DFT results

PBE+D3(BJ) gives fluorite-type SrF₂ a computed E_g of 6.95 eV.
In the lab, unstrained AlSb (zincblende, F-43m) shows a hole mass of 0.4 m_e (300 K). GLLB-SC gives AlSb (under uniaxial strain of +2.25% in the [111] direction) a harmonic mean of the directional hole effective masses of 0.216 m0.
As measured, unstrained GaAs (F-43m) has a highest zone-centre phonon of 268.2 cm⁻¹ (far-infrared ellipsometry). PET-OMAD-S (machine-learned potential) gives GaAs (under uniaxial strain of +1.2% in the [110] direction) (remark: without LO-TO splitting) a top zone-centre optical mode of 255 1/cm.
PBEsol predicts that GaAlP2 [P-4m2] (remark: without LO-TO splitting) has a top zone-centre optical mode of 451 1/cm.
When unstrained TaC (Fm-3m) is measured, the plasma energy is 7.9 eV (fit to optical phase data). LDA gives rock-salt TaC [Fm3̄m] ((001) biaxial strain, ε_∥ = +1.6%, ε_⊥ = 0) a N(E) within ~0.2 eV of E_F of 0.323 states/eV per atom, an average Fermi velocity of 9.361 10⁵ m/s, an orientationally averaged unscreened plasma frequency of 8.139 eV, an intraband plasma energy for polarisation parallel to the basal plane of 8.124 eV, a ħω_p,c of 8.170 eV and a ρ_0λ averaged over transport directions of 7.027 10⁻¹⁶ Ω m².
PET-OMAD-S (machine-learned potential) predicts that CuRu3Al2 [P-3m1] has an elastic stiffness coefficient c44 of 77.31 GPa, a Hill-averaged Poisson ratio of 0.314, an aggregate compressional wave velocity V_P of 6.041 km/s, a polycrystalline transverse sound velocity of 3.148 km/s and a Debye temperature (elastic) of 447.0 K.
SevenNet-0 (machine-learned potential) gives Ag2InAu [P4/mmm] a ΔE_f of -0.11 eV/atom.
PBEsol gives D022 NbAl₃ [I4/mmm] a K_0 of 133 GPa.
As measured, H2CdO2 (P-3m1) has a = 3.48, c = 4.67 Å (CdI2 type) and a density of 4.79 g/cm³ (hexagonal). PBE+D3(BJ) predicts that hexagonal H₂CdO₂ has a lattice parameter along the a axis of 3.541 Å, a cell length c of 4.575 Å, a crystal density of 4.894 g/cm^3 and a nearest-neighbor distance averaged over all atoms of 1.240 Å.
PBEsol gives B₂NAs [P4̄m2] (biaxial ε_∥ = +2%, (001) plane) a Debye temperature (elastic) of 894.5 K.
PBEsol gives Ag₂ZnGe [F4̄3m] a lowest optical-branch frequency at the BZ center (negative for an imaginary mode) of 75.43 1/cm.
PBEsol predicts that antifluorite Li2Se [Fm-3m] has an orientation-averaged phonon thermal conductivity at 300 K of 11.28 W/mK and a Tr(κ_L)/3 at 300 K with zero isotopic mass variance of 12.38 W/mK.
GW (G0W0@LDA) predicts that antifluorite Rb₂S [Fm3̄m] (under uniaxial strain of +2.25% in the [001] direction) has a computed E_g of 3.50 eV.
Measurements on TiC (Fm-3m) find a Poisson's ratio of 0.19 (ceramic, 298 K, hot-pressed, pulse echo overlap), a longitudinal speed of sound of 10.03 km/s (298 K), a transverse speed of sound of 6.1 km/s (ceramic, 96% dense, pulse-echo ultrasonic) and a Debye temperature of 860 K (calorimetric). r2SCAN gives cubic TiC an orientationally averaged unscreened plasma frequency of 3.835 eV, a ρ_0λ averaged over transport directions of 23.14 10⁻¹⁶ Ω m², a Hill-averaged Poisson ratio of 0.204, an aggregate compressional wave velocity V_P of 10.32 km/s, a polycrystalline transverse sound velocity of 6.289 km/s and a Debye temperature (elastic) of 955.8 K.
When HgAl2Se4 (I-4) is measured, the volume is 24.99 Å³/atom (diffraction). PET-OMAD-S (machine-learned potential) predicts that defect chalcopyrite HgAl₂Se₄ has a volume of 25.3 Å^3/atom.
PET-MAD-S 1.6 (machine-learned potential) gives ordered Zr₀.₂₅Ti₀.₂₅Hf₀.₅N [I4̄m2] (remark: without LO-TO splitting) a top zone-centre optical mode of 548 1/cm.
When YPO4 (I41/amd) is measured, the bulk modulus is 132 GPa (zircon, ultrasound). PET-OMAD-S (machine-learned potential) gives xenotime YPO4 [I41/amd] a K_0 of 143 GPa.
r2SCAN gives B2 CoAl a N(E) within ~0.2 eV of E_F of 0.355 states/eV per atom and an average Fermi velocity of 3.293 10⁵ m/s.
In experiments on ZnTe (zinc blende, F-43m) at ambient pressure, the highest zone-centre phonon is 177 cm⁻¹ (single crystal, 300 K, off-resonance Raman). PET-OMAD-S (machine-learned potential) gives ZnTe (P = 4.5 GPa) (remark: without LO-TO splitting) a top zone-centre optical mode of 210 1/cm.
PBE+D3(BJ) gives MgCd₂Se₃ [I4̄m2] a CBM effective mass of 0.11 m0.
r2SCAN predicts that HfC₂ [P6/mmm] has a volume of 9.6 Å^3/atom.
PBEsol gives AuPd₂In [P3m1] (remark: without LO-TO splitting) a top zone-centre optical mode of 212 1/cm.
PBEsol predicts that HfAg₂In [Fm3̄m] (lattice fixed to that of HfCu₂In) has a nearest-neighbor distance averaged over all atoms of 2.733 Å and an average distance from the Ag site to its 8 nearest neighbors of 2.733 Å.
In experiments on ZnS (F-43m) at ambient pressure, the transverse speed of sound is 2.776 km/s (295 K, Voigt-Reuss-Hill average of measured elastic constants). In experiments on ZnS (P63mc) at ambient pressure, the C13 is 50.9 GPa, the C33 is 140 GPa (single crystal, ultrasonic), the C44 is 28.6 GPa and the Poisson's ratio is 0.31 (single crystal). In experiments on ZnS (phase not stated) at ambient pressure, the longitudinal speed of sound is 5.51 km/s. PBEsol gives wurtzite ZnS [P63mc] (at 10 GPa) an elastic stiffness coefficient c13 of 88.94 GPa, an elastic stiffness coefficient c33 of 198.5 GPa, an elastic stiffness coefficient c44 of 25.13 GPa, a Hill-averaged Poisson ratio of 0.382, an aggregate compressional wave velocity V_P of 5.899 km/s and a polycrystalline transverse sound velocity of 2.579 km/s.